{"compound": "Mg3Cd2O5", "space_group": "I4/mmm", "method": "DFT-PBEsol", "calculated band gap [eV]": 0.79}
{"compound": "tantala", "space_group": "Pbam", "method": "WC", "calculated band gap [eV]": 2.94, "measured": "Ta2O5 (Amm2): band gap = 4.0 eV (powder, diffuse reflectance)"}
{"compound": "ordered TiS0.5Se1.5", "system": "ultrathin sheet, -1.5% uniaxial strain in its plane, at right angles to a shortest lattice vector", "method": "DFT (LDA)", "calculated band gap [eV]": 0.00}
{"compound": "BiVC2", "space_group": "P6_3mc", "method": "PBE+D3(BJ)", "remark": "doubtful: the gap is so narrow that the bands may be crossed or inverted", "calculated band gap [eV]": 0.03}
{"compound": "InGaAlAs3", "space_group": "P3m1", "method": "GW (G₀W₀@PBE)", "calculated band gap [eV]": 0.61}
{"compound": "Mn2Co", "space_group": "Fmmm", "method": "DFT-r2SCAN", "calculated band gap [eV]": 0.00}
{"compound": "hafnium orthosilicate", "space_group": "P-4m2", "method": "DFT-HSE06", "calculated band gap [eV]": 3.92, "measured": "HfSiO4 (amorphous): band gap = 6.0 eV"}
{"compound": "titanium orthosilicate", "space_group": "Cmmm", "method": "GW (G₀W₀@PBE)", "calculated band gap [eV]": 2.77}